r2SCAN run on Sc3Te4 in I4/mmm finished: volume per atom = 28.4 Å³ per atom
r2SCAN run on Pt15AgB16 in Cm finished: volume per atom = 11.7 Å³ per atom
r2SCAN+D4 run on Y3C in R-3m finished: volume per atom = 25.8 Å³ per atom
r2SCAN+rVV10 run on ordered Mg0.25Hg0.75N in P-43m, no spin finished: volume per atom = 15.5 Å³ per atom
HSE06 run on Ba7FeNb4V4O24 in C2 finished: volume per atom = 13.1 Å³ per atom
r2SCAN run on Ti4GaB2 in Cmcm finished: volume per atom = 14.1 Å³ per atom
r2SCAN run on Gd3VO6 in Cmc21 finished: volume per atom = 14.0 Å³ per atom
r2SCAN run on CdI2-type PdTe2 finished: volume per atom = 25.1 Å³ per atom; vs experimental value: volume 23.90 Å³/atom (113 K, diffraction)